DFT results

compound & symmetry & system & method & remark & result & observed \\
\hline
GaP & - & Cr substituting for Ga, 1 out of 27 & DFT (PBEsol) & doubtful & computed largest energy gap near the Fermi level 0.286 eV & undoped GaP (zincblende, F-43m): band gap 2.27 eV (300 K) \\
ZrGe$_2$O$_6$ & C2/c & La substituting for Zr, 1 out of 4 & r²SCAN+D3(BJ) & - & computed largest energy gap near the Fermi level 4.517 eV; computed E$_{LUMO}$ − E$_{HOMO}$ 0.165 eV & - \\
Li$_2$MgGeS$_4$ & I-4 & neutral S vacancy defect, cell size N$_{atoms}$ = 32 & DFT (PBEsol) & - & computed largest energy gap near the Fermi level 2.179 eV; computed E$_{LUMO}$ − E$_{HOMO}$ 2.179 eV & - \\
NaNiO6I & P312 & neutral O vacancy, 27-atom cell & DD-RSH-CAM & - & computed largest energy gap near the Fermi level 1.854 eV; computed E$_{LUMO}$ − E$_{HOMO}$ 1.854 eV & - \\
Ga3NP2 & I-4m2 & neutral Ga interstitial, 30-atom cell & hybrid DFT (HSE06) & doubtful & computed largest energy gap near the Fermi level 0.529 eV & - \\
orthorhombic MgSiO$_3$ perovskite & - & Pb substituting for Si, 25% Pb doping & DFT (r2SCAN) & doubtful & computed largest energy gap near the Fermi level 2.549 eV & undoped MgSiO3 (enstatite, Pbca): band gap 8.8 eV (300 K, normal-incidence specular reflectance) \\
AgZn2AlTe4 & I-42m & - & DD-r²SCANH & - & computed largest energy gap near the Fermi level 2.131 eV; computed E$_{LUMO}$ − E$_{HOMO}$ 2.131 eV & - \\
Al$_6$C$_3$N$_2$ & R-3m & Mo substituting for Al (next to 3 C), 1 out of 18 & DFT (PBEsol) & doubtful: the moment doesn't fit the electron count, so bands are partly filled on this k-mesh & computed largest energy gap near the Fermi level 1.211 eV; computed E$_{LUMO}$ − E$_{HOMO}$ 0.000 eV & - \\
ScAlN$_2$ & Pmc2$_1$ & Fe substituting for Al, 1 out of 8 & hybrid DFT (HSE06) & - & computed largest energy gap near the Fermi level 2.042 eV; computed E$_{LUMO}$ − E$_{HOMO}$ 2.042 eV; total magnetic moment per cell 5 μB; maximum local spin moment 3.836 μB & - \\
Y2Sc4InN7 & Imm2 & - & DD-r²SCANH & - & computed largest energy gap near the Fermi level 1.481 eV; computed E$_{LUMO}$ − E$_{HOMO}$ 1.481 eV & - \\
Ag2CdSiSe4 & I-42m & - & hybrid DFT (HSE06) & - & computed largest energy gap near the Fermi level 1.383 eV; computed E$_{LUMO}$ − E$_{HOMO}$ 1.383 eV & - \\
Mg$_3$SSe$_2$ & Cc & Cl substituting for S, 1 out of 6 & DFT (r2SCAN) & - & computed largest energy gap near the Fermi level 3.369 eV; computed E$_{LUMO}$ − E$_{HOMO}$ 0.000 eV & - \\
MgPb$_2$SnSe$_4$ & P-1 & neutral Se vacancy defect (next to 1 Mg, 3 Pb and 2 Sn), cell size N$_{atoms}$ = 32 & hybrid DFT (HSE06) & - & computed largest energy gap near the Fermi level 0.739 eV; computed E$_{LUMO}$ − E$_{HOMO}$ 0.739 eV & - \\
Mg2Zn3S4Se & Imm2 & neutral S vacancy (site 4 of 4), 30-atom cell & hybrid DFT (HSE06) & - & computed largest energy gap near the Fermi level 2.793 eV; computed E$_{LUMO}$ − E$_{HOMO}$ 2.793 eV & - \\
Ga$_7$P$_6$As & R3m & Ge substituting for Ga (site 6 of 7), 1 out of 21 & hybrid DFT (HSE06) & - & computed largest energy gap near the Fermi level 1.466 eV; computed E$_{LUMO}$ − E$_{HOMO}$ 0.000 eV & - \\
In$_2$Al$_4$AsSb$_5$ & P1 & neutral As-on-Sb antisite (site 1 of 5), cell size N$_{atoms}$ = 24 & hybrid DFT (HSE06) & - & computed largest energy gap near the Fermi level 0.989 eV; computed E$_{LUMO}$ − E$_{HOMO}$ 0.989 eV & - \\
CsHSe & R3m & Sb substituting for Se, 1 out of 16 & mBEEF & - & computed largest energy gap near the Fermi level 2.293 eV & - \\
MgCdZn5O7 & R3m & - & hybrid DFT (HSE06) & - & computed largest energy gap near the Fermi level 1.996 eV; computed E$_{LUMO}$ − E$_{HOMO}$ 1.996 eV & - \\
Rb$_2$N$_3$I & P4/mbm & Ge substituting for N (5-fold site), 1 out of 12 & WC & doubtful & computed largest energy gap near the Fermi level 1.477 eV & - \\
CuAu-ordered CuInS$_2$ & P-4m2 & - & HISS & - & computed largest energy gap near the Fermi level 1.814 eV; computed E$_{LUMO}$ − E$_{HOMO}$ 1.814 eV & CuInS2 (chalcopyrite, I-42d): band gap 1.53 eV (single crystal, 300 K, spectroscopic ellipsometry) \\
SrB$_2$S$_4$ & Cc & - & DFT (r2SCAN) & - & computed largest energy gap near the Fermi level 3.022 eV; computed E$_{LUMO}$ − E$_{HOMO}$ 3.022 eV & - \\
Y3Sc2GaN6 & Cm & neutral Sc-on-Y antisite (site 3 of 3), 36-atom cell & vdW-DF2 & - & computed largest energy gap near the Fermi level 0.885 eV; computed E$_{LUMO}$ − E$_{HOMO}$ 0.885 eV & - \\
MgCdZn$_6$O$_8$ & Pm & neutral Zn vacancy defect (site 1 of 6), cell size N$_{atoms}$ = 32 & DFT (r2SCAN) & - & computed largest energy gap near the Fermi level 1.171 eV; computed E$_{LUMO}$ − E$_{HOMO}$ 0.000 eV & - \\
HfTi$_3$O$_8$ & Cm & neutral O vacancy defect (site 5 of 8), cell size N$_{atoms}$ = 36 & evGW0@r²SCAN & - & computed largest energy gap near the Fermi level 2.132 eV & - \\